Within MACE-MPA-0 (machine-learned potential), NaK₃OBr₂ (space group No. 107) (remark: doubtful: the cell and its end members may not have kept one structure) is found to have an energy of mixing from K4OBr2 and Na4OBr2 in the I4/mmm structure of 34.59 meV/atom.
Nb substituting for Ti in Ti3Ir2Sn3 (space group P-62m) (1 in 9) was studied in r²SCAN, where its substitution energy equals 0.7 eV.
A neutral Te-on-Se antisite (next to 2 Mo and 1 Nb) in a sheet of NbMo2Se4Te2 (27-atom cell) was studied in HSE06, where its density of states within about 0.4 eV of the Fermi level equals 0.342 states/eV per atom.
Within r²SCAN, Ga substituting for Pt (Ga_Pt) in Ni₃PtCo₃Mn (space group No. 25) (on 1 of 4 sublattice sites) is found to have a substitution energy of -0.3 eV.
Within MACE-MPA-0 (machine-learned potential), Cd substituting for Ca (Cd_Ca) in InPdPtCa (space group No. 216) (on 1 of 8 sublattice sites) is found to have a substitution energy of 1.0 eV.
PdGeTe (space group No. 198) was studied in MS-PBEl, where its density of states within about 0.4 eV of the Fermi level equals 0.317 states/eV per atom.
Within LAK, InLa₃Ge (space group No. 69) is found to have a density of states within about 0.4 eV of the Fermi level of 0.753 states/eV per atom.
Within HSE06, Si substituting for C (Si_C) in Sc₂MgCSb (space group No. 10) (on 1 of 6 sublattice sites) (remark: doubtful: it includes the strain energy of another functional's geometry) is found to have a substitution energy of 2.1 eV.
La2YSb2 (space group P4/mbm) was studied in HSE12+SOC, where its computed band gap equals 0.0 eV.
Within PET-MAD-S 1.6 (machine-learned potential), the neutral Mg vacancy (V_Mg) in InZn₂Rh₄Mg (space group No. 123) (32-atom cell, μi = μi(pure element)) is found to have a defect formation energy of 3.2 eV.
As substituting for O (As_O) (site 1 of 4) in modified spinel Zn₂SiO₄ (on 1 of 16 sublattice sites) was studied in LDA (remark: doubtful: it includes the strain energy of another functional's geometry), where its substitution energy equals 8.1 eV.
A 2D form of HfS₂ (space group No. 166) (1-layer) was studied in r²SCAN+rVV10, where its mean electron mass equals 0.45 electron masses.
Bi substituting for Pt in ZrPtSe2Te2 (space group P-3m1) (1 in 4) was studied in r²SCAN-L, where its density of states within about 0.4 eV of the Fermi level equals 0.344 states/eV per atom.
A neutral Nb vacancy in Sr2NbO4 (space group I4/mmm) (35-atom cell, from the pure elements) was studied in MACE-MPA-0 (machine-learned potential), where its defect formation energy equals 1.2 eV.
An Ag substitutional (Ag_W) (14-fold site) in W (space group No. 223) (3.12% Ag-doped) was studied in r²SCAN, where its density of states within about 0.4 eV of the Fermi level equals 0.426 states/eV per atom.
Within GGA-PBEsol, S substituting for C (S_C) in AlTaTiC (space group No. 187) (on 1 of 8 sublattice sites) is found to have a density of states within about 0.4 eV of the Fermi level of 0.390 states/eV per atom.
the M'-type TaGdO₄ (0 1 0) surface (5.5 Å thick film) was studied in SevenNet-0 (machine-learned potential), where its surface energy equals 0.6 J/m².
Neutral In on the Ga site (In_Ga) (site 2 of 4) in ordered In₀.₅Ga₀.₅P (space group No. 160) (supercell of 48 atoms) was studied in HSE06, where its computed widest gap near the Fermi level equals 1.580 eV and its computed gap between filled and empty levels equals 1.580 eV. Measurements on In0.5Ga0.5P (phase not stated) find a band gap of 1.83 eV (p-type).
AlPtCoMn (space group No. 216) was studied in LDA (VWN), where its computed band gap equals 0.0 eV.
Sn5Ge2Si3 (space group Imm2) was studied in LDA, where its density of states within about 0.4 eV of the Fermi level equals 0.118 states/eV per atom.
Within DD-PBE0, a neutral Zn-on-Cd antisite in CdZn2S3 (space group Imm2) (30-atom cell) is found to have a computed widest gap near the Fermi level of 2.969 eV and a computed gap between filled and empty levels of 2.969 eV.
fcc Co was studied in PBEsol+SOC, where its density of states within about 0.2 eV of the Fermi level equals 1.154 states/eV per atom, its largest spin moment on one atom equals 1.584 μB and its largest orbital moment on one atom, in size equals 0.066 μB. In the lab, Co (cubic close-packed (fcc), nanocrystalline, Fm-3m) shows an ordered moment of 1.8 μB (film, 21.6 nm, for Co, 300 K, SQUID magnetometry).
ordered Ga₀.₂Al₀.₈P₀.₄As₀.₆ (space group No. 160) was studied in LDA (remark: doubtful: it includes the strain energy of another functional's geometry), where its energy of formation equals -0.5 eV per atom.
Within GGA-PBEsol, Ti substituting for Mn (Ti_Mn) in a sheet of MnAsSe₄ (25% Ti-doped) is found to have a height between the outermost atoms of 3.125 Å, a mean distance from the doped site to its 6 nearest neighbours of 2.537 Å and a change in area per atom of 0.093 %.
Within r²SCAN, the neutral In vacancy (V_In) in Al₂InYN₄ (space group No. 82) (supercell of 40 atoms) is found to have a mean outward shift of the defect site's first shell of neighbours of 0.241 Å and a largest shift of a host atom of 0.291 Å.
The (11-20) surface of Na3LaCl6 (space group R-3) (14.0 Å film) was studied in GGA-PBEsol, where its electron affinity equals 3.1 eV.
Within GGA-PBEsol, Al₂PtSrSi (space group No. 42) is found to have a density of states within about 0.4 eV of the Fermi level of 0.352 states/eV per atom.
Mg substituting for In (Mg_In) in InCu₄Pd (space group No. 216) (on 1 of 4 sublattice sites) was studied in HSE06, where its substitution energy equals -0.2 eV.
Within MACE-MPA-0 (machine-learned potential), Ir₂Ba₄O₉ (space group No. 164) is found to have a bulk modulus of 74 GPa.
Within MACE-MPA-0 (machine-learned potential), the Cu₄Ag₂Ni (1 0 0) surface (space group No. 107) (5.5 Å thick film) (remark: doubtful: the cells may differ in a second way, such as a distortion that only some of them made, so their differences needn't come from the stated change) is found to have a surface energy of 1.2 J/m².
ZnCo₂Ge (space group No. 123) was studied in PBEsol+DMFT, where its largest lasting moment of a d shell in the paramagnet equals 0.192 μB, its largest instantaneous moment of a d shell equals 1.346 μB and its mass enhancement of the quasiparticles equals 1.471.
Within WC, TaCs₂Br₆ (space group No. 164) is found to have an elastic constant C33 of 20.63 GPa, an elastic constant C44 of 3.61 GPa, a Poisson's ratio (Hill average) of 0.279, a longitudinal speed of sound in a polycrystal of 2.088 km/s, a transverse speed of sound in a polycrystal of 1.157 km/s and an elastic Debye temperature of 119.9 K.